DFT results

(110) orthorhombic GaVO4 surface (C2221), on: cation by r2SCAN+U → adsorption energy for H2O bound to a cationic metal or metalloid centre -1.24 eV, adsorption energy for NH3 bound to a cationic metal or metalloid centre -1.76 eV, adsorption energy difference (H2O minus NH3) at a metal or metalloid cation site 0.53 eV
perite (PbBiO2Cl) by r²SCAN → density 8.13 g cm⁻³, energy relative to competing phases -63 meV/atom, cohesive energy (E_coh) 3.85 eV atom⁻¹ [expt.: density = 8.16 g/cm³ (perite)]
Mo3ReC2 (P-6m2) by r²SCAN → total magnetic moment per atom 0.00 μB/atom
monoclinic ordered In0.2Ga0.8As (P21) by r2SCAN+rVV10 → shear modulus of elasticity 42 GPa, E-modulus 106 GPa
CaB2O4(I) by GGA-PBEsol → bulk modulus B 79 GPa
cubic Tb2CdTe4 (Fd-3m) by r²SCAN → heat of formation -1.35 eV atom⁻¹
(311) cubic K4SnO surface (F-43m) by learned potential, on a structure that it relaxed and DFT didn't → machine-learning force field (MLFF) adsorption energy ΔE_ads of N at a geometry relaxed only with the MLFF 0.95 eV
Ir2Ga (Pm) by r²SCAN → shear modulus of elasticity 118 GPa, E-modulus 310 GPa
orthorhombic Y3Ni (Cmcm) by r²SCAN → total magnetic moment per atom 0.29 μB/atom
ScHfOs2 (Fm-3m) by r²SCAN → bulk modulus B 210 GPa
triclinic Al7IrW12O48 (P1) by r²SCAN → volume 15.6 Å^3/atom
monoclinic Fe3Ga2 (C2/m) by r²SCAN → total magnetic moment per atom 1.34 μB/atom
orthorhombic Al2SnO4 (Ama2) by G0W0 with spin-orbit coupling → computed energy band gap 5.89 eV
Fe2Al (P-3m1) by r²SCAN → density 6.23 g cm⁻³, energy relative to competing phases -23 meV/atom, cohesive energy (E_coh) 4.53 eV atom⁻¹, total DOS at the Fermi energy 0.37 per eV per atom
(100) perovskite GdTiO3 surface by r²SCAN → non-dissociative NH3 adsorption energy with the r2SCAN functional -0.93 eV
orthorhombic NaAg3O4 (Pmmm) by r²SCAN → density 6.41 g cm⁻³, energy relative to competing phases 55 meV/atom, cohesive energy (E_coh) 3.09 eV atom⁻¹, total DOS at the Fermi energy 0.36 per eV per atom
cubic CsNaO (P213) by GGA-PBEsol → shear modulus of elasticity 11 GPa, E-modulus 29 GPa
rhombohedral YNi3 (R3m) by r²SCAN → maximum local moment m_max 0.63 μB, magnetisation μ0M 0.13 T, abs(P(EF)) 56 %, FM stabilisation energy against the most favourable competing order 34.5 meV per magnetic atom [expt.: YNi3 (R-3m): ordered moment = 0.057 μB (for Ni, neutron diffraction), saturation moment per atom = 0.03 μB (magnetic measurement)]
orthorhombic PdSe2 (Pbca) by r2SCAN+rVV10 → shear modulus of elasticity 22 GPa, E-modulus 58 GPa
Si16C15O (Pm) by r2SCANh → heat of formation -0.29 eV atom⁻¹
monoclinic AlPaBr6Cl2 (Pm), shells: Br 4p Cl 3p by PBEsol-1/2 on Br 4p and Cl 3p → offset of the lowest direct bandgap above the fundamental bandgap in PBEsol-1/2 with the self-energy correction on bromine 4p and chlorine 3p 0.01 eV
tetragonal LiMg4GaF12 (I41md) by r²SCAN → heat of formation -3.55 eV atom⁻¹
CdAs4 (P21/c) by r²SCAN → volume 24.6 Å^3/atom
monoclinic GeSiSe3 (P21/c) by r2SCAN+D4 → volume 25.8 Å^3/atom